In the lab, Ni3Sn (P63/mmc) shows a volume of 12.89 Å³/atom (diffraction). When D019 Ni3Sn is calculated with r²SCAN, the mean atomic volume is 13 A^3/atom. We ran r²SCAN on AcCuOSe in P4/nmm and found that its mean atomic volume is 19 A^3/atom. We ran MACE-MPA-0+D3(BJ) (machine-learned potential) on Te4O4Se3S in Cm and found that its mean atomic volume is 21 A^3/atom. In the lab, UOS (P4/nmm) shows a volume of 16.43 Å³/atom (100 K, diffraction). When UOS in P4/nmm is calculated with MACE-MPA-0 (machine-learned potential), the mean atomic volume is 16 A^3/atom. We ran SevenNet-l3i5 (machine-learned potential) on intermetallic La4Ag3Au in Pm and found that its mean atomic volume is 29 A^3/atom. Experiment gives Na2O (Fm-3m) a volume of 14.25 Å³/atom (diffraction). When sodium oxide (Na2O) in P-3m1 is calculated with HSE06, the mean atomic volume is 20 A^3/atom. We ran PET-OMAD-S+D3(BJ) (machine-learned potential) on Cs2CaZn2Se2S2 in C2/m and found that its mean atomic volume is 25 A^3/atom. When Mg2STe in I-42d is calculated with BLYP, the mean atomic volume is 29 A^3/atom. When RbHgF2Br in P2_1/m is calculated with r²SCAN, the mean atomic volume is 26 A^3/atom. In experiments on CaAuBi (F-43m), the volume is 26.80 Å³/atom (diffraction). We ran PBEsol on half-Heusler CaAuBi and found that its mean atomic volume is 27 A^3/atom. We ran HSE06 on cesium barium cadmium oxide (Cs2BaCd2O4) in C2/m and found that its mean atomic volume is 23 A^3/atom. When Fe3Al in P63/mmc is calculated with PET-OMat-S (machine-learned potential), the mean atomic volume is 12 A^3/atom. We ran PBEsol on strontium lead zirconium fluoride (SrPb2Zr3F18) in Immm and found that its mean atomic volume is 22 A^3/atom. When VSn2S4Se2 in C2/m is calculated with rev-vdW-DF2, the mean atomic volume is 22 A^3/atom. When titanium gallium silicide (Ti2GaSi2) in C2/m is calculated with BEEF-vdW, the mean atomic volume is 15 A^3/atom. When Hf2GeN in P6_3/mmc is calculated with r²SCAN, the mean atomic volume is 15 A^3/atom.